Computed values

r2SCAN run on W2MoPd (P4/mmm) (remark: without LO-TO splitting) finished: highest Γ-point phonon frequency = 251 cm-1
r2SCAN run on Au2ZrP2 (P-3m1) (remark: without LO-TO splitting) finished: highest Γ-point phonon frequency = 296 cm-1
PET-OMat-S (machine-learned potential) run on monoclinic tungstia (P2_1/c), -3% uniaxial strain along [100] (remark: without LO-TO splitting) finished: highest Γ-point phonon frequency = 1009 cm-1
PBEsol run on cubic AlW6Si (Pm-3) (remark: without LO-TO splitting) finished: highest Γ-point phonon frequency = 357 cm-1
PBEsol run on hexagonal Zr2CSb (P6_3/mmc) (remark: without LO-TO splitting) finished: highest Γ-point phonon frequency = 556 cm-1
r2SCAN run on tetragonal Pd2VTiSi4 (P4/mmm) (remark: without LO-TO splitting) finished: highest Γ-point phonon frequency = 348 cm-1
HSE06 run on tetragonal PbZrO4 (I4_1md) (remark: without LO-TO splitting) finished: highest Γ-point phonon frequency = 743 cm-1
HSE06 run on LaAl2Si2 (P-3m1), +3% biaxial strain in the (0001) plane (remark: without LO-TO splitting) finished: highest Γ-point phonon frequency = 349 cm-1
PBEsol run on tetragonal ZnMgSe2 (P-4m2), at 2 GPa (remark: without LO-TO splitting) finished: highest Γ-point phonon frequency = 318 cm-1
r2SCAN run on hexagonal Ga2S3 (P61), -1% biaxial strain in the (11-20) plane (remark: without LO-TO splitting) finished: highest Γ-point phonon frequency = 408 cm-1 [measured: unstrained Ga2S3 (Cc): highest zone-centre phonon = 407 cm⁻¹ (powder, Raman scattering)]
HSE06 run on tetragonal GaCuTa4 (I422) (remark: without LO-TO splitting) finished: highest Γ-point phonon frequency = 278 cm-1
PET-OMat-S+D3(BJ) (machine-learned potential) run on KTlS (P21/m) (remark: without LO-TO splitting) finished: highest Γ-point phonon frequency = 209 cm-1
HSE12s run on trigonal ZrY2N3 (P-3m1), at 8 GPa (remark: without LO-TO splitting) finished: highest Γ-point phonon frequency = 554 cm-1
PET-OMat-S (machine-learned potential) run on trigonal RhKTe2 (P-3m1) (remark: without LO-TO splitting) finished: highest Γ-point phonon frequency = 190 cm-1
MACE-MPA-0 (machine-learned potential) run on TaPt (P4/mmm) (remark: without LO-TO splitting) finished: highest Γ-point phonon frequency = 158 cm-1
PBEsol run on cubic zinc monoselenide, +1.5% uniaxial strain along [111] (remark: without LO-TO splitting) finished: highest Γ-point phonon frequency = 208 cm-1 [measured: unstrained ZnSe (zincblende, F-43m): highest zone-centre phonon = 207 cm⁻¹ (Raman scattering)]